First-principles data

Crystal, Symmetry, System, Functional, Remark, V/N [Å3/atom], experimental value
Sm2Ag2ZnHgGa4, C222, -, rVV10+U, -, 22.5, -
In2GaAl3N6, #157, -, SevenNet-l3i5 (machine-learned potential), -, 12.5, -
Zr4Bi3AsSe4, #8, -, PET-OMAD-S (machine-learned potential), -, 23.0, -
Ti2GaGe3, #38, under biaxial strain of +2.4% in the (001) plane, PET-OMAD-S (machine-learned potential), -, 16.0, -
Cs2HfBr6 (cesium hexabromohafnate), #166, -, GGA-PBEsol, -, 34.8, -
MgCeSn, I4/mmm, +3% biaxial strain in the (100) plane, PET-OMat-S (machine-learned potential), -, 28.8, -
NbNi2Si2, #139, -, HSE, -, 12.7, -
In2GaN2As, #156, -, DFT-LDA, -, 17.2, -
AlW2Ti, #44, -, EAM (force field), doubtful: it relaxed to a cell whose proportions differ from the given one's by over 8%, 16.8, -
ordered Mg0.25Zn0.75Te, #38, -, r²SCAN, -, 31.4, -
NiAs-type titanium monosulphide, -, -, TPSS, -, 14.8, volume = 15.18 Å³/atom (diffraction)
PtAg4Sn, #12, -, HSE, -, 17.8, -